Computed values

1. C₁₂H₉NOS₂ in P2₁/c, under 1 GPa pressure: HSE06+D3 calculated E_gap 3.48 eV
2. BaCu₂O₂ in I4₁/amd, +2% strain along [100], no Poisson relaxation: r²SCAN calculated E_gap 1.62 eV
3. CoRuAg₁₄ in Cmmm: HSE12s calculated E_gap 0.00 eV
4. stannite Cu₂ZnGeSe₄: HSE06 calculated E_gap 0.82 eV; vs measured: Cu2ZnGeSe4 (phase not stated): band gap 1.63 eV (direct)
5. Fe7GaAl4 in P-3m1: HISS calculated E_gap 0.00 eV
6. ordered PbTe₀.₅Se₀.₅ in P4mm: HSE06 calculated E_gap 0.00 eV; vs measured: PbTe0.5Se0.5 (alloy, Fm-3m): band gap 0.3 eV (300 K, optical gap)
7. HfNi2Si2 in I4/mmm, +1.5% uniaxial strain along [100], other dimensions held: vdW-DF2 calculated E_gap 0.00 eV
8. CaFe₂Si₂ in I4/mmm, under 2 GPa pressure: PBEsol calculated E_gap 0.00 eV